Calculated properties

Compound  Symmetry  Case  Method  Remark  Result  experiment
Sr2PtAl  R3m  +2% uniaxial strain along [11-20]  r2SCAN  -  lattice constant a 4.318 Å; c lattice constant 25.05 Å; ρ 4.819 g/cc; average distance from each atom to its closest neighbor 2.873 Å; minimum first-shell coordination distance d_min of Al 2.495 Å; distance from Al to its farthest first-shell neighbor 2.522 Å  -
MgCd5S2Te4  P3m1  -  PET-OMAD-S (machine-learned potential)  -  cell volume per atom 30.6 Å³/atom  -
K2H6GeO6  R-3  on the lattice of K2H6PbO6  PBEsol  doubtful: it relaxed to a cell whose proportions differ from the given one's by over 8%  lowest zone-centre optic mode frequency (negative when imaginary) 82.99 cm-1; direction-averaged optical dielectric constant 2.631; n_avg (long-wavelength limit, mean over directions) 1.622; n_e − n_o 0.026  -
4H-ZnS  P63mc  +2.4% uniaxial strain along [11-20]  vdW-DF3-opt2  -  calculated E_gap 1.89 eV  unstrained ZnS (4H, P63mc): band gap = 3.85 eV
MgRh3B  Pm-3m  -  PBEsol  -  calculated E_gap 0.00 eV  -
Pd5Pt3Si4  I-42m  -  MACE-MPA-0 (machine-learned potential)  -  Voigt–Reuss–Hill shear modulus 47.75 GPa; modulus of elasticity (Hill average) 130.1 GPa; Γ-point frequency of the computational cell's topmost phonon branch 362.2 cm-1; Poisson's ratio ν_H in the Hill approximation 0.362; longitudinal sound speed in the polycrystalline material 4.509 km s⁻¹; polycrystalline transverse sound velocity 2.095 km s⁻¹  -
GaVO4  Cmcm  -  r²SCAN+D3(BJ)-ATM  -  ΔE_f -2.34 eV atom⁻¹  -
Ti2HgCl4  C2/m  at 0.5 GPa  LDA  -  lowest zone-centre optic mode frequency (negative when imaginary) 19.83 cm-1  -
ZrSn2  Fddd  -  HSE06  -  calculated E_gap 0.00 eV  -
KMg2BO3Cl2  R32  -  MS-B86bl  -  cell volume per atom 22.7 Å³/atom  -
Cs2CdGeS4  I-4  -  r2SCAN  -  lowest zone-centre optic mode frequency (negative when imaginary) 40.33 cm-1; direction-averaged optical dielectric constant 4.353; n_avg (long-wavelength limit, mean over directions) 2.086; n_e − n_o -0.098  -
K2Na2HgAs2  R-3m  -  evGW@r²SCAN  -  calculated min. direct gap 2.002 eV  -
YAg3P  P4mm  -  WC  -  cell volume per atom 19.2 Å³/atom  -
MgBi4O8  P-1  -1% biaxial strain in the (001) plane  HSE06  -  distance from O to its farthest first-shell neighbor 2.375 Å; (001) out-of-plane strain 0.676 %  -
wurtzite ZnTe  P63mc  +4.5% uniaxial strain along [0001], other dimensions held  PBEsol  -  calculated E_gap 0.92 eV  ZnTe (P63mc): band gap = 2.3 eV (nanostructure, micro-photoluminescence of single nanowires at room temperature)
Al2In  C2/m  -  HSE06  -  ΔE_f 0.15 eV atom⁻¹  -